optB88-vdW gives α-titanium a density of states within about 0.2 eV of the Fermi level of 1.096 states/eV per atom and a mean Fermi velocity of 2.703 10⁵ m/s.
optB88-vdW gives Sn$_2$Cu$_3$Ni$_3$ (#38) (+0.75% biaxial strain in the (001) plane) a density of states within about 0.2 eV of the Fermi level of 0.518 states/eV per atom.
vdW-DF-cx gives NiPtCo (#44) (+1.5% uniaxial strain along [100], other dimensions held) a density of states within about 0.2 eV of the Fermi level of 0.980 states/eV per atom, a mean Fermi velocity of 3.152 10⁵ m/s, a spin polarisation near the Fermi level of -62.73 % and a largest spin moment on one atom of 1.812 μB.
DFT (PBEsol) gives a sheet of SnS2 a calculated smallest direct gap of 1.803 eV.
DFT (r2SCAN) gives Ca$_3$BN$_3$ (#123) a formation energy of -1.27 eV per atom.
r2SCAN+SOC gives MoZrHfN$_3$ (#156) a volume of 11.4 Å³ per atom.
rev-vdW-DF2 gives mercurous sulfate (#13) (-2% biaxial strain in the (001) plane) a hole mass (harmonic mean over directions) of 0.499 m_e, an energy relative to the unstrained cell of 2.578 meV/atom and a mean in-plane stress, positive in tension of -1.011 GPa.
MACE-MPA-0 (machine-learned potential) predicts that L12 FePt3 (Pm-3m) (remark: not the ground state) has a longitudinal speed of sound in a polycrystal of 4.623 km/s, a transverse speed of sound in a polycrystal of 2.365 km/s and an elastic Debye temperature of 320.2 K.
DFT (PBEsol) gives δ-niobium nitride a volume of 10.7 Å³ per atom. As measured, it has a volume of 10.52 Å³/atom (diffraction).
DFT (PBEsol) predicts that bütschliite CaK$_2$C$_2$O$_6$ (-3% biaxial strain in the (10-10) plane) has a lowest optical phonon at the zone centre (negative if imaginary) of 58.71 cm⁻¹, a mean electronic relative permittivity of 2.667 and a long-wavelength refractive index (mean over directions) of 1.633. As measured, unstrained CaK2C2O6 (R-3m) has a refractive index of 1.605 (at 589 nm, in the basal plane).
WC predicts that NbMoS4 (P2/m) has a calculated band gap of 0.00 eV.
DFT (PBE) gives Zr4H5 (P-42m) a density of states within about 0.2 eV of the Fermi level of 0.484 states/eV per atom.
PBE+U predicts that CoGdSb (#62) has a magnetic moment of 2.10 μB per atom.
DFT (PBE) gives WTi$_3$Si$_8$ (#38) (remark: doubtful: it includes the strain energy of another functional's geometry) a formation energy of -0.27 eV per atom.
HSE06+D3(BJ) gives PbSiC$_2$ (#115) a calculated band gap of 1.90 eV.
rev-vdW-DF2 gives GeSiCSn (#25) (at 16 GPa) a density of states within about 0.2 eV of the Fermi level of 0.226 states/eV per atom and a mean Fermi velocity of 9.293 10⁵ m/s.